GeSb2Te4 in R3m, Lu substituting for Sb (site 1 of 2), 1 in 8 / optB88-vdW / calculated widest gap near the Fermi level: 0.278 eV / calculated gap between filled and empty levels: 0.278 eV
Cu7IrAl8O16 in P2/m, far pair / HSE / calculated widest gap near the Fermi level: 1.053 eV / calculated gap between filled and empty levels: 0.294 eV / net spin moment of the cell: 4 μB / largest spin moment on one atom: 0.879 μB
K3H2F in Immm / HSE / calculated widest gap near the Fermi level: 4.861 eV / calculated gap between filled and empty levels: 4.861 eV
Pb3S2Se in P4/mmm, neutral Se monovacancy, 24-atom simulation cell / DD-r²SCANH / calculated widest gap near the Fermi level: 0.436 eV / calculated gap between filled and empty levels: 0.436 eV
ordered In0.625Al0.375P0.125Sb0.875 in Pm / HSE / calculated widest gap near the Fermi level: 0.493 eV / calculated gap between filled and empty levels: 0.493 eV
reidite (zirconium orthosilicate) in I41/a, Pd-for-Zr substitution, 1 out of 4 / HSE / calculated widest gap near the Fermi level: 2.834 eV / calculated gap between filled and empty levels: 2.576 eV [experiment: undoped ZrSiO4 (I41/amd): band gap = 7.1 eV (estimate from synchrotron-excited luminescence spectra)]
BaFe2F8 in C2, Cl-for-F substitution (site 2 of 4), 1 out of 24 / mBEEF / calculated widest gap near the Fermi level: 2.164 eV / calculated gap between filled and empty levels: 2.164 eV
ordered Hf0.6Zr0.4S1.8Se0.2 in P3m1 / optPBE-vdW / calculated widest gap near the Fermi level: 0.503 eV / calculated gap between filled and empty levels: 0.503 eV
Ga5AlP3As3 in P3m1, Hg-for-Ga substitution (site 1 of 5), 1 out of 15 / DFT-LDA / calculated widest gap near the Fermi level: 0.253 eV / calculated gap between filled and empty levels: 0.000 eV
La2ScFeO6 in P-1, neutral O monovacancy (site 2 of 3), 30-atom simulation cell / HSE (remark: not the ground state) / calculated widest gap near the Fermi level: 0.982 eV / calculated gap between filled and empty levels: 0.564 eV / net spin moment of the cell: 13 μB / largest spin moment on one atom: 4.135 μB
W6PCl17 in Imm2, neutral Cl vacancy (site 6 of 8), 24-atom cell / HSE (remark: doubtful: the cells may be in different spin or electronic states, so their differences needn't come from the stated change) / calculated widest gap near the Fermi level: 0.884 eV / calculated gap between filled and empty levels: 0.884 eV
BaSi2 in P4332, N substituting for Si, 3.12% N / HSE (remark: doubtful) / calculated widest gap near the Fermi level: 0.321 eV / calculated gap between filled and empty levels: 0.000 eV [experiment: undoped BaSi2 (orthorhombic BaSi2 type, Pnma): band gap = 1.3 eV (300 K, indirect)]